Computed values

According to DFT (r2SCAN), a (11-20)-oriented film of ScCuO2 (about 10 Å thick, with In for the outermost Sc) has a calculated band gap of 1.12 eV.
At the AK13 level, KGaS2 (space group No. 33) shows a calculated band gap of 3.80 eV.
At the HSEsol level, the (001) surface of CaAuZn2 (space group Cmcm) (10.2 Å film) shows a calculated band gap of 0.00 eV.
According to HISS, the (100) surface of BaPdInSn2 (space group I4mm) (9.7 Å film) has a calculated band gap of 0.00 eV.
At the hybrid DFT (HSE06) level, Y3Au2Zn3 (space group No. 63) shows a calculated band gap of 0.00 eV.
At the hybrid DFT (HSE06) level, the Sr2CuFeO3S(100) surface (space group No. 129) (3.8 Å film) (remark: doubtful: a reported test of magnetic order or of stability may not show what is said of it) shows a calculated band gap of 0.00 eV.
According to hybrid DFT (HSE06), Ba2SrMg2As4 (space group No. 12) has a calculated band gap of 0.50 eV.
According to DFT (LDA), ordered In0.625Ga0.375 (space group No. 69) has a calculated band gap of 0.00 eV.
According to GW (G₀W₀@r2SCAN), GaAlSe3 (space group Cmc21) has a calculated band gap of 2.92 eV.
According to hybrid DFT (HSE06), the (10-10) surface of PdRhSe3 (space group R-3) (7.3 Å film) has a calculated band gap of 0.00 eV.
At the hybrid DFT (HSE06) level, a (10-10)-oriented film of LiTl2TiCl6 (about 12 Å thick (on the ordered crystal's own axes)) (remark: doubtful) shows a calculated band gap of 2.58 eV.
According to hybrid DFT (HSE06), the Y2Rh2Zn(010) surface (space group No. 15) (5.3 Å film) has a calculated band gap of 0.00 eV.
According to HSE12s, the (100) surface of Sr2TiO3F2 (space group P4/nmm) (7.5 Å film) has a calculated band gap of 5.31 eV. In experiments on bulk Sr2TiO3F2 (P4/nmm), the band gap is 3.36 eV (powder, 295 K, diffuse reflectance).
According to DFT-PBEsol, the (110) surface of Ba4CuZn (space group P4/mmm) (11.3 Å film) has a calculated band gap of 0.00 eV.
At the hybrid DFT (HSE06) level, the (10-10) surface of Zr2N (space group P-3m1) (11.3 Å film) shows a calculated band gap of 0.00 eV.
At the DFT (LDA) level, the Au2GeSb(11-20) surface (space group No. 166) (5.9 Å film) shows a calculated band gap of 0.00 eV.
According to hybrid DFT (HSE06), SrCaZnP2 (space group No. 36) has a calculated band gap of 1.62 eV.
According to DFT-PBEsol, the MnFe2Al3(101) surface (space group No. 123) (10.8 Å film) has a calculated band gap of 0.00 eV.
According to DFT-PBEsol, the Ba2Cu3O5(010) surface (space group No. 71) (3.9 Å film) has a calculated band gap of 0.00 eV.
At the SG4 level, BaYSe2H (space group No. 123) shows a calculated band gap of 1.38 eV.
At the hybrid DFT (HSE06) level, the Nb2Sn3(010) surface (space group No. 64) (10.1 Å film) shows a calculated band gap of 0.00 eV.
At the hybrid DFT (HSE06) level, C14 Laves phase ScTc2 (space group No. 194) shows a calculated band gap of 0.00 eV. When it is measured, the band gap is 0 eV (a metal, no gap).
At the hybrid DFT (HSE06) level, the TiNiCuAl(110) surface (space group No. 216) (10.4 Å film) shows a calculated band gap of 0.00 eV.
At the DFT (LDA) level, the (100) surface of La2TaN3O (space group Immm) (5.9 Å film) shows a calculated band gap of 0.63 eV.